DFT results

ThAl2 (Fd-3m) by DFT-r2SCAN => atomic volume 21.6 Å³/atom [experimental value: ThAl2 (P6/mmm): volume = 23.13 Å³/atom (diffraction)]
CsZr2TeS3 (I4/mmm, No. 139) by r2SCAN+rVV10 => atomic volume 27.9 Å³/atom
Pr2YPt2 (C2/m, No. 12) by DFT-r2SCAN => atomic volume 26.7 Å³/atom
BaPd2Si (Pnma, No. 62) by DFT-PBEsol => atomic volume 22.2 Å³/atom
SiNI (Pca21) by r2SCAN+D4 => atomic volume 21.2 Å³/atom
Cs8BiTe (P4mm, No. 99) by rev-vdW-DF2 => atomic volume 72.2 Å³/atom
MgCo2O4 (Fd-3m) by DFT-r2SCAN => atomic volume 9.4 Å³/atom
BaHf2Pd2 (I4/mmm, No. 139), spin-unpolarized by DFT-r2SCAN => atomic volume 22.7 Å³/atom